Computed values

YbCu₂Ge₂ in I4/mmm, #139; the Hubbard-I limit (on PBEsol, with multiplets scaled to measurement); f-ion oxidation state (Hubbard-I) 3; energy cost of promoting an electron from the occupied bands into the f states within Hubbard-I 0.1 eV
PmTaO₄ in P2₁/c, #14; the Hubbard-I limit (on PBEsol, with multiplets scaled to measurement); f-ion oxidation state (Hubbard-I) 3
LiSmSe₂ in P3m1, #156; the Hubbard-I limit (on PBEsol, with multiplets scaled to measurement); f-ion oxidation state (Hubbard-I) 3; energy cost of promoting an electron from the occupied bands into the f states within Hubbard-I 2.3 eV